| Crystal | Space group | Case | Method | Remark | Theoretical bandgap energy [eV] | expt. |
|---|---|---|---|---|---|---|
| monoclinic Cu2NiSn(010) | P21/m, No. 11 | 4.3-Å-thick slab | DFT-r2SCAN | - | 0.0 | - |
| wurtzite cadmium oxide(10-10) | P63mc, No. 186 | 9.3-Å-thick slab | DFT-PBE | - | 0.4 | bulk CdO (Fm-3m): optical gap 2.5 eV |
| tetragonal TiSiC2 | P-4m2, No. 115 | - | PBE0 | - | 2.3 | - |
| trigonal PbSbAsO6(11-20) | P312, No. 149 | 5.2-Å-thick slab | DFT-PBE | - | 2.7 | - |
| tetragonal Ga4AlP2As3 | I-4m2, No. 119 | - | DFT-PBEsol | - | 1.2 | - |
| monoclinic ordered Al0.5Ga1.5O3 | Cm, No. 8 | - | HSE06@PBE | - | 4.5 | Al0.5Ga1.5O3 (alloy, monoclinic beta, C2/m): band gap 5.15 eV (film, XPS energy loss onset) |
| B3 aluminum antimonide | - | - | DFT-PBE | - | 1.2 | band gap 1.63 eV (zincblende) |
| HfSSe | C2/m | - | HSE06@PBE | - | 1.4 | - |
| alpha-SnO | P4/nmm | sheet, 1 layer | r2SCAN+rVV10 | - | 3.4 | SnO (P4/nmm): optical gap 4.2 eV (nanostructure, 1 layer, electron energy-loss onset) |
| monoclinic cesium dihydrogen phosphate | P21/m, No. 11 | - | DFT-HSE06 | - | 6.8 | - |
| trigonal ordered W0.5Mo0.5N(11-20) | P3m1, No. 156 | 5.6-Å-thick slab | DFT (LDA) | - | 0.0 | - |
| rhombohedral BeSiP2(11-20) | R3m, No. 160 | 10.8-Å-thick slab | WC | doubtful: the gap is so narrow that the bands may be crossed or inverted | 0.1 | - |
| zircon-type ScAsO4 | I41/amd | - | rSCAN | - | 4.6 | - |
| tetragonal magnesium oxide | P42/mnm, No. 136 | - | r2SCAN+D4 | - | 4.0 | MgO (Fm-3m): band gap 7.8 eV |
| trigonal Ir2RhAl3 | P-3m1, No. 164 | - | DFT-PBEsol | - | 0.0 | - |
| SrRu2As2 | I4/mmm | (100) surface, 8.3 Å film | DFT-r2SCAN | - | 0.0 | bulk SrRu2As2 (I4/mmm): band gap 0 eV (a metal, no gap) |
| hexagonal NaSrAs | P-62m, No. 189 | - | PBE0@PBE | - | 2.3 | - |
| BeSnP2 | - | (110) film, about 10 Å thick (on the ordered crystal's own axes), with As for the outermost P | HSE06@PBE | - | 0.9 | - |
| Nb2WMo2 | C2/m | (110) surface, 8.5 Å film | DFT-PBEsol | - | 0.0 | - |
| tetragonal Zr2Ga(100) | I4/mcm, No. 140 | 13.2-Å-thick slab | optB88-vdW | - | 0.0 | bulk Zr2Ga (C16, I4/mcm): band gap 0 eV (a metal, no gap) |
| trigonal potassium hexafluorogermanate | - | - | HSE06@PBE | - | 8.5 | - |
| ordered MoSe0.5S1.5 | - | isolated sheet | SCAN | - | 1.7 | - |
| monoclinic lithium carbonate(001) | - | 8.4-Å-thick slab | optB88-vdW | - | 5.2 | bulk Li2CO3 (C2/c): optical gap 7.5 eV (roughly, between 7.1 and 7.6 eV by the onset's assumed shape, at 295 K, by reflection electron energy loss spectroscopy) |
| orthorhombic Mn3S2Se(010) | Immm, No. 71 | 9.8-Å-thick slab | DFT (LDA) | - | 0.0 | - |
| rhombohedral GeBi2Te4 | R-3m, No. 166 | isolated sheet, thickness 1 layer | rev-vdW-DF2 | - | 1.0 | bulk GeBi2Te4 (R-3m): band gap 0.18 eV |
| ScAgP2S6 | P-31c | sheet, 1 layer | rev-vdW-DF2 | - | 2.0 | - |
| Ag2O3 | Fdd2 | - | r2SCANh+D4 | - | 1.4 | - |
| monoclinic Bi2Sb2Se3Te3(010) | Cm, No. 8 | 4.2-Å-thick slab | HSE06@PBE | - | 2.4 | - |
| rhombohedral InBP2(11-20) | R3m, No. 160 | 5.5-Å-thick slab | RPBE | - | 0.0 | - |
| Pb5S3Te2 | R-3m | (11-20) surface, 8.6 Å film | DFT-PBEsol | - | 1.0 | - |
| trigonal Cs2MgCdBr6(10-10) | P-3m1, No. 164 | 6.6-Å-thick slab | DFT-PBEsol | - | 3.5 | - |
| orthorhombic ScTaGa2As2(110) | F222, No. 22 | 4.4-Å-thick slab | PBE+rVV10L | - | 0.0 | - |